DFT results

HSE06 gives MgCa5 [P-6m2] a formation enthalpy of 0.04 eV/atom.
PBEsol gives ZrLa2SrO6 [R-3] a lowest zone-centre optic mode frequency (negative when imaginary) of 116.4 1/cm, a mean electronic dielectric constant ε∞ of 4.506, a directionally averaged long-wavelength refractive index of 2.123 and a birefringence (ne − no) of -0.033.
In the lab, unstrained Gd2Si2O7 (P-1) shows a volume of 12.29 Å³/atom (diffraction). MACE-MPA-0 (machine-learned potential) predicts that Gd2Si2O7 [C2/m] (+0.75% biaxial strain in the (100) plane) has an atomic volume of 13.9 Å³ per atom.
As measured, unstrained TiZnO3 (R-3) has a density of 5.16 g/cm³. r2SCAN predicts that TiZnO3 [Cmc2_1] (uniaxial strain ∥ [010]: +1.5%) has an a of 3.014 angstrom, a unit-cell edge length b of 13.91 angstrom, a unit-cell edge length c of 5.066 angstrom, a calculated density of 5.042 g/cm^3, an average nearest-neighbor distance of 1.894 angstrom and a smallest first-neighbour distance of oxygen of 1.849 angstrom.
PBEsol+DMFT gives TiTe2 [P6_3/mmc] a highest long-lived on-site d-electron moment in the paramagnetic (PM) phase of 0.146 μB, a largest instantaneous d-shell moment m_inst of 1.544 μB and a QP mass enhancement of 1.146.
r2SCAN+D3(BJ) gives RhLiS2 [P-3m1] ([0001]–[1-100] shear strain: +4.5%) an energy relative to the unstrained structure of 3.652 meV per atom and a shear stress τ of 1.677 GPa.
LAK predicts that CuRhYMg [F-43m] has a formation enthalpy of -0.42 eV/atom.
r2SCAN+D3(BJ) predicts that 2H-WS2 (under biaxial strain of -0.75% in the (0001) plane) has an energy relative to the unstrained structure of 2.112 meV per atom and an avg. in-plane stress (+ = tension) of -2.416 GPa.
r2SCAN predicts that Pb5SSe4 [I4/mmm] has an a of 4.342 angstrom, a unit-cell edge length c of 30.68 angstrom, a calculated density of 7.945 g/cm^3 and an average nearest-neighbor distance of 3.041 angstrom.
HSE06 predicts that Pb3Sn3S2Se4 [C2] (under biaxial strain of +0.5% in the (010) plane) has a calculated min. direct gap of 0.349 eV.
PBEsol predicts that NiMn3Fe2 [C2/m] (constrained to the Fe2Pd3Ni lattice) has a near-Fermi-level density of states (DOS, window half-width ≈ 0.2 eV) of 1.889 states/eV per atom, a spin polarisation near the Fermi level of 7.26 % and a maximum local spin moment of 2.964 μB.
r2SCAN gives SrLaAu2P2 [P-3m1] (-1.2% uniaxial strain along [11-20]) a strain averaged over the two transverse directions of 0.372 %.
TASK predicts that Ga5P2As2Sb [I-4m2] has a calculated E_gap of 1.43 eV.
PBEsol gives InAl3As4 [P-43m] (at 6 GPa) an εs of 11.9.
r2SCAN gives FeIrSrGe2 [F222] an atomic volume of 18.9 Å³ per atom.
HSE06 predicts that Al5InAs3Sb3 [P3m1] (under biaxial strain of -0.5% in the (11-20) plane) (remark: without LO-TO splitting) has a top zone-centre optical mode of 379 1/cm.